Comparing methods with experiment: volume

La3Re2O9 (P-1): experiment: 13.81 Å³/atom (diffraction) | calculated: r2SCAN+rVV10 13.77 Å³/atom; r²SCAN 13.92 Å³/atom
UPS (P4/nmm): experiment: 19.34 Å³/atom (diffraction) | calculated: GGA-PBEsol 17.82 Å³/atom; r²SCAN 20 Å³/atom; GGA-PBE 18.82 Å³/atom; DFT-LDA 17.44 Å³/atom; r2SCAN+rVV10 19.71 Å³/atom
InOF (Fddd): experiment: 12.48 Å³/atom (diffraction) | calculated: r²SCAN 12.62 Å³/atom; GGA-PBE 13.15 Å³/atom; GGA-PBEsol 12.65 Å³/atom; SevenNet-0+D3(BJ) (machine-learned potential) 12.96 Å³/atom; r2SCAN+D3(BJ)-ATM 12.55 Å³/atom
PNH2F2 (P21/c): experiment: 12.36 Å³/atom (diffraction) | calculated: r2SCAN+rVV10 11.26 Å³/atom; r2SCAN+D4 11.57 Å³/atom
(NH4)2ReI6 (P4/mnc): experiment: 20.53 Å³/atom (diffraction) | calculated: r2SCAN+rVV10 20.81 Å³/atom
SrBi2Nb2O9 (Cmc21): experiment: 13.53 Å³/atom (diffraction) | calculated: BLYP 15.18 Å³/atom; GGA-PBEsol 13.67 Å³/atom; r²SCAN 13.9 Å³/atom; PBE0 13.95 Å³/atom; r2SCANh 13.81 Å³/atom
Rb2PdI2Br4 (I4/mmm): experiment: 35.45 Å³/atom (diffraction) | calculated: HSEsol 33.55 Å³/atom; GGA-PBE 36.37 Å³/atom; r2SCAN+rVV10 33.4 Å³/atom
CePt4P2 (Pnma): experiment: 16.82 Å³/atom (295 K, diffraction) | calculated: r²SCAN 17.1 Å³/atom